WMoRhPt [Pmmm] | PBEsol | density of states within about 0.2 eV of the Fermi level: 0.691 states/eV per atom | mean Fermi velocity: 4.569 10⁵ m/s | shear modulus (Hill average): 171.6 GPa | Young's modulus (Hill average): 435.7 GPa | Poisson's ratio (Hill average): 0.270 | longitudinal speed of sound in a polycrystal: 5.766 km/s
YMn2GeSi [I4mm] | vdW-DF | density of states within about 0.2 eV of the Fermi level: 0.633 states/eV per atom | spin polarisation near the Fermi level: -31.32 % | largest spin moment on one atom: 2.097 μB
NaCsTa2S4 [P-3m1] | HSE06 | density of states within about 0.2 eV of the Fermi level: 0.055 states/eV per atom
Y3Au2In [P4/mmm], (100) in-plane biaxial strain of +1% | WC | density of states within about 0.2 eV of the Fermi level: 0.679 states/eV per atom | energy relative to the unstrained cell: 1.566 meV/atom | mean in-plane stress, positive in tension: 0.931 GPa
TiAlSi [Cmcm], fixed TiGaSi cell | r²SCAN | density of states within about 0.2 eV of the Fermi level: 0.490 states/eV per atom | Drude plasma energy (mean over directions): 4.327 eV | resistivity times mean free path, ρλ (mean over directions): 13.32 10⁻¹⁶ Ω m²
Pt2AgSn [Fm-3m] | r²SCAN | density of states within about 0.2 eV of the Fermi level: 0.378 states/eV per atom | mean Fermi velocity: 9.902 10⁵ m/s | Drude plasma energy (mean over directions): 7.878 eV | resistivity times mean free path, ρλ (mean over directions): 8.256 10⁻¹⁶ Ω m²
AgSnF6 [P-1], (001) in-plane biaxial strain of +3% | LAK | density of states within about 0.2 eV of the Fermi level: 0.607 states/eV per atom
Sc3PdGa3Ge2 [P-62m] | r²SCAN | density of states within about 0.2 eV of the Fermi level: 0.432 states/eV per atom
Sb2AlAs3 [P-3m1] | rSCAN | density of states within about 0.2 eV of the Fermi level: 0.355 states/eV per atom
Cu3Sn [I4/mmm], fixed Cu3Ge cell | LDA | density of states within about 0.2 eV of the Fermi level: 0.195 states/eV per atom | mean Fermi velocity: 11.00 10⁵ m/s
La2MgO2 [I4/mmm] | mBEEF | density of states within about 0.2 eV of the Fermi level: 0.777 states/eV per atom
Li2Hg2PSb [R3m], -1.5% strain along the [1-100] axis, no transverse cell relaxation | PBEsol | density of states within about 0.2 eV of the Fermi level: 0.096 states/eV per atom | energy relative to the unstrained cell: 1.183 meV/atom | uniaxial stress, positive in tension: -1.201 GPa
Ta3Mo5 [Cmmm] | HSE06 | density of states within about 0.2 eV of the Fermi level: 0.391 states/eV per atom
BaMgZnGa2 [I-4m2], uniaxially strained by +2% along [110] | PBEsol+D3(BJ) | density of states within about 0.2 eV of the Fermi level: 0.452 states/eV per atom | energy relative to the unstrained cell: 1.973 meV/atom | uniaxial stress, positive in tension: 1.404 GPa
TiTaAlC [P-3m1] | PBEsol | density of states within about 0.2 eV of the Fermi level: 0.273 states/eV per atom | energy relative to the P63mc structure: 32.97 meV/atom
CdAg [I41/amd], fixed AuAg cell | r2SCAN+SOC | density of states within about 0.2 eV of the Fermi level: 0.267 states/eV per atom | mean Fermi velocity: 14.15 10⁵ m/s
Ni2AuGa [P4/mmm], (001) in-plane biaxial strain of +2.4% | WC | density of states within about 0.2 eV of the Fermi level: 0.378 states/eV per atom | mean Fermi velocity: 2.675 10⁵ m/s | energy relative to the unstrained cell: 7.182 meV/atom | mean in-plane stress, positive in tension: 3.574 GPa
tantalum monoxide (TaO) [P4/nmm] | LDA | density of states within about 0.2 eV of the Fermi level: 0.588 states/eV per atom | mean Fermi velocity: 4.366 10⁵ m/s
Zr2SiPTe2 [P-4m2] | LDA (VWN) | density of states within about 0.2 eV of the Fermi level: 0.256 states/eV per atom
TaAlAg4 [F-43m] | LDA | density of states within about 0.2 eV of the Fermi level: 1.129 states/eV per atom
SnCdSeTe [Pm], fixed SnGeSeTe cell | PBEsol | density of states within about 0.2 eV of the Fermi level: 0.231 states/eV per atom | mean Fermi velocity: 6.096 10⁵ m/s
Au6MgAl [Fm-3m] | WC | density of states within about 0.2 eV of the Fermi level: 0.307 states/eV per atom
L12 Ni3Co, (001) in-plane biaxial strain of +0.8% | SOGGA | density of states within about 0.2 eV of the Fermi level: 1.520 states/eV per atom | mean Fermi velocity: 2.191 10⁵ m/s | spin polarisation near the Fermi level: -79.14 % | largest spin moment on one atom: 1.679 μB | energy relative to the unstrained cell: 1.252 meV/atom | mean in-plane stress, positive in tension: 2.374 GPa; vs lab value: unstrained Ni3Co (alloy, Fm-3m): ordered moment 1.9 μB (for Co, neutron diffuse scattering)
AgCu8 [I4/mmm] | BEEF-vdW (remark: doubtful: the k-mesh, or the interpolation on it, may be too coarse) | density of states within about 0.2 eV of the Fermi level: 0.299 states/eV per atom
NiGa2Al6 [P-62m] | r²SCAN | density of states within about 0.2 eV of the Fermi level: 0.202 states/eV per atom
Ti3Cu4Ge2 [P-62m] | r2SCAN+SOC | density of states within about 0.2 eV of the Fermi level: 0.450 states/eV per atom
α-Sn [Fd-3m] | PBEsol | density of states within about 0.2 eV of the Fermi level: 0.071 states/eV per atom
Al4N2PSb [Pm], uniaxially strained by +1% along [001] | r²SCAN | density of states within about 0.2 eV of the Fermi level: 0.106 states/eV per atom | energy relative to the unstrained cell: 0.644 meV/atom | uniaxial stress, positive in tension: 1.305 GPa
Cu [Fm-3m] | PBEsol | density of states within about 0.2 eV of the Fermi level: 0.299 states/eV per atom | mean Fermi velocity: 10.86 10⁵ m/s | Drude plasma energy (mean over directions): 9.084 eV | resistivity times mean free path, ρλ (mean over directions): 6.513 10⁻¹⁶ Ω m²; vs lab value: plasma energy 9.3 eV (bulk, Drude parameter)
RhAuSn2 [P-3m1], fixed NiAuSn2 cell | r²SCAN | density of states within about 0.2 eV of the Fermi level: 0.373 states/eV per atom | mean Fermi velocity: 9.542 10⁵ m/s | Drude plasma energy (mean over directions): 7.279 eV | Drude plasma energy (in the basal plane): 8.052 eV | Drude plasma energy (along c): 5.411 eV | resistivity times mean free path, ρλ (mean over directions): 9.703 10⁻¹⁶ Ω m²
YNiIn [P-62m] | r2SCAN+rVV10+SOC | density of states within about 0.2 eV of the Fermi level: 0.745 states/eV per atom
W3Se4Te2 [P-3m1] | rev-vdW-DF2 | density of states within about 0.2 eV of the Fermi level: 0.318 states/eV per atom